According to optB86b-vdW, PNH₃I₃ (P1) has an enthalpy of formation of -0.18 eV/atom. At the DFT (r2SCAN) level, SrSi₃N₄ (P31c) shows a net magnetic moment μ of 0.00 μB/atom. At the r2SCAN+U level, SrNiF₅ (C2/m) shows a net magnetic moment μ of 0.00 μB/atom. At the DFT-PBE level, NiO (P4₂/mmc) shows an atomic volume of 10.0 A^3/atom. Measurements on NiO (Fm-3m) find a volume of 9.12 Å³/atom (diffraction). At the DFT (r2SCAN) level, LuScCu2Si2 (P-6m2) shows a density ρ of 6.85 g cm⁻³, an energy relative to competing phases of 29 meV/atom, a cohesive energy (E_coh) of 4.91 eV/atom and a DOS at EF of 0.41 per eV per atom. According to r2SCAN+rVV10, Na₂SrGeSe₄ (I-42m) has a net magnetic moment μ of 0.00 μB/atom. At the hybrid DFT (HSE06) level, MgSc₂S₄ (Fd-3m) shows a calculated Eg (direct) of 2.61 eV. When MgSc2S4 (Fd-3m) is measured, the band gap is 3.0 eV (powder, 300 K, optical). According to DFT (r2SCAN), Cs₂PdCl₆ (Fm-3m) has a calculated bandgap of 1.62 eV. According to DFT (r2SCAN), Fe₂CoSn₃ (Cmmm) has a site magnetic moment (max.) of 2.69 μB, a spontaneous magnetization of 0.71 T, a magnitude of the spin polarisation of the Fermi-level density of states of 29 % and a FM stabilisation energy against the most favourable competing order of 8 meV per magnetic atom. According to DFT (r2SCAN), TlGaSe2-type TlInS₂ has a net magnetic moment μ of 0.00 μB/atom. According to DFT (r2SCAN), EuRhAs (I4₁md) has a site magnetic moment (max.) of 6.71 μB, a spontaneous magnetization of 0.00 T, a magnitude of the spin polarisation of the Fermi-level density of states of 0.0 % and a FM stabilisation energy against the most favourable competing order of -6 meV per magnetic atom. According to hybrid DFT (HSE06), Cs₂NaGaH₆ (Fm-3m) has a calculated Eg (direct) of 2.55 eV. According to DFT-PBE, SnNbS₂ (P6₃/mmc) has a G of 30 GPa and a tensile modulus of 80 GPa. According to DFT (r2SCAN), ThGeO₄ (I4₁/amd) has a bulk elastic modulus of 168 GPa. As measured, it has a bulk modulus of 186 GPa (zircon). At the DFT-PBE level, Ti₁₀Mo₃Al₇ (R-3m) shows a bulk elastic modulus of 133 GPa. According to PBEsol+DMFT at 600 K with a fixed double counting, ThCoCu₄ (Cmmm) (double counting: fixed, kelvin: 600) has a magnetic-ion share of the DMFT DOS at the gap edge where that share is smaller (0 if gapless or if a wide band sets the gap) of 0.0 %. According to DFT-PBEsol, FeSb (P6₃/mmc) has an enthalpy of formation of -0.04 eV/atom. As measured, it has a formation enthalpy of -10 kJ/mol, or -0.052 eV/atom. At the DFT-PBE level, CeGdAl2O6 (Pmc21) shows an enthalpy of formation of -3.20 eV/atom. According to DFT (r2SCAN), inverse spinel NiAl₂O₄ (Imma) has a density ρ of 4.52 g cm⁻³, an energy relative to competing phases of 18 meV/atom and a cohesive energy (E_coh) of 6.00 eV/atom. Measurements on NiAl2O4 (Fd-3m) find a density of 4.45 g/cm³ (293 K). At the DFT (r2SCAN) level, AuGaBi (Cmce) shows an enthalpy of formation of -0.05 eV/atom. According to DFT (r2SCAN), Pd6CuAl (P4/mmm) has an atomic volume of 14.3 A^3/atom. At the r2SCAN+rVV10 level, Cs₂RuCl₇ (Fm-3m) shows an enthalpy of formation of -1.35 eV/atom. At the DFT (r2SCAN) level, CsFe₂As₂ (I4/mmm) shows an atomic volume of 24.3 A^3/atom. At the r2SCAN+rVV10 level, OsBi₄I₂ (I4/m) shows an atomic volume of 34.7 A^3/atom.